With vdW-DF, we obtain for Ta4Co6RhCu [Cm] a net magnetization of 0.17 Bohr magnetons per atom.
Calculations on Cu2ZnSnO4 [P4mm] (at 2 GPa) with r2SCAN+D3(BJ) yield an electronic DOS in a window of about ±0.2 eV centered on the Fermi energy of 0.247 states/eV per atom.
With PET-MAD-S 1.6 (machine-learned potential), we obtain for YInN2 [P4/mmm] a Hill-averaged shear modulus GH of 107.2 GPa, a Hill-averaged Young's modulus of 263.2 GPa, a c11 of 321.5 GPa, a c12 of 73.07 GPa, a c13 of 91.17 GPa and a c33 of 297.9 GPa.
Calculations on InGaTe2 [P4/mmm] with PBEsol yield a bulk elastic modulus of 51 GPa.
As measured, PbO (P4/nmm) has c = 5.023 Å (300 K, diffraction). With rev-vdW-DF2, we obtain for α-PbO [P4/nmm] (remark: doubtful) a c of 5.039 Å.
Calculations on HfWCN [Pmn21] with PET-MAD-S 1.6 (machine-learned potential) yield a ΔEf of -0.75 eV per atom.
With PBEsol, we obtain for Sc2RuFeO6 [R3] an electronic DOS in a window of about ±0.2 eV centered on the Fermi energy of 0.584 states/eV per atom, a degree of spin polarisation around EF of 44.41 % and a highest spin moment of any atom of 3.611 Bohr magnetons.
Calculations on Ca3SnI8 [P3m1] (-0.5% biaxial strain in the (0001) plane) with LDA yield an average electron effective mass of 0.36 m_e.